Computed values

pyrite-type NiS2 (Pa-3, #205) by DFT-r2SCAN -> calculated band gap E_g 0.00 eV [expt.: band gap = 0.3 eV (cubic pyrite, 300 K, optical studies)]
LuGa2AlS6 (R3, #146) by DFT-PBEsol -> calculated band gap E_g 1.29 eV
Zn2NBr, freestanding sheet, -1% biaxial strain in its plane by HSE06@PBE -> calculated band gap E_g 1.79 eV
CrVS4 (P-6m2) by PBE+D3(BJ) -> calculated band gap E_g 0.00 eV
La2ScLuO6 (P3m1, #156) by DFT-r2SCAN -> calculated band gap E_g 3.92 eV
TiVC2 (R-3m, #166), on the lattice of TiTaC2 by DFT-PBEsol -> calculated band gap E_g 0.00 eV
WMoO6, freestanding sheet, +1.5% biaxial strain in its plane by LAK -> calculated band gap E_g 0.30 eV
TaNb3N4 (Pmm2, #25), at 1.5 GPa by DFT-HSE06 -> calculated band gap E_g 0.94 eV
PbP, freestanding sheet by PBEsol+D3(BJ) -> calculated band gap E_g 0.59 eV
AlNO4 (P3221) by DFT-PBEsol -> calculated band gap E_g 5.51 eV
CsKY2Cd2N4 (I-42m, #121) by DFT-PBEsol -> calculated band gap E_g 0.22 eV
Li4Au2AlPb (R3m) by DFT-PBEsol -> calculated band gap E_g 0.00 eV